Simulation summary

When GaSe (Cm, no. 8) is calculated with HISS+SOC, the calculated band gap is 1.65 eV. Experimentally, GaSe (ε) has a band gap of 2.0 eV (298 K, direct). We ran HSE06 on ZrAuLi2 (Pmm2) and found that its calculated band gap is 0.00 eV. When Al3As2Sb (I-4m2) (+1.5% biaxial strain in the (110) plane) is calculated with HSE06, the calculated band gap is 1.65 eV. When Ca7MgSi4 (P-43m, no. 215) is calculated with r²SCAN, the calculated band gap is 0.84 eV. When TaGe2 (P6422, no. 181) (in the TaSi2 lattice) is calculated with HSE06, the calculated band gap is 0.00 eV. As measured, unstrained TaGe2 (C40, P6222) has a band gap of 0 eV (a metal, no gap). When InGa5BSb7 (R3m) is calculated with HSE06, the calculated band gap is 0.00 eV. When InGa3P2As2 (R3m, no. 160) (sheared by +2.25% between the [0001] and [1-100] axes) is calculated with PBEsol, the calculated band gap is 0.16 eV. We ran HSE06 on CaHN (I4mm, no. 107) and found that its calculated band gap is 3.41 eV. When PbWO3 (Pm-3m) is calculated with AM05, the calculated band gap is 0.00 eV. We ran r²SCAN on Hf2CN4 (P-3m1) and found that its calculated band gap is 2.82 eV. When Ba2N (P4/nmm, no. 129) is calculated with PBEsol, the calculated band gap is 0.00 eV. When Ba2N (R-3m) is measured, the band gap is 0 eV (metallic, no gap). We ran HISS+SOC on Y2SiSe (P4/mmm, no. 123) and found that its calculated band gap is 0.00 eV.